Simulation summary

formula & symmetry & case & method & remark & highest Γ-point phonon frequency [cm⁻¹] & expt. \\
\hline
delafossite CoO2Pd & - & +2.4% biaxial strain in the (0001) plane, other dimensions held & PET-MAD-S 1.6 (machine-learned potential) & without LO-TO splitting & 675 & unstrained CoO2Pd (delafossite, R-3m): highest zone-centre phonon = 730 cm⁻¹ (single crystal) \\
HfMg3Sc4 & P4/mmm, #123 & - & DFT (PBEsol) & without LO-TO splitting & 260 & - \\
GeLi2N2 & I4/mmm, #139 & - & AM05 & without LO-TO splitting & 924 & - \\
NaCl-type scandium monoselenide & - & -2% biaxial strain in the (001) plane & DFT-LDA & without LO-TO splitting & 290 & - \\